Computed values

| formula | symmetry | case | theory | cell volume per atom [Å^3/atom] | measured |
|---|---|---|---|---|---|
| MgO | Fm-3m | at 6 GPa | DFT-PBEsol | 9.0 | MgO (Fm-3m) at ambient pressure: volume = 9.34 Å³/atom (diffraction) |
| caesium silver bismuth bromide double perovskite | - | at 6 GPa | MS2 | 30.9 | - |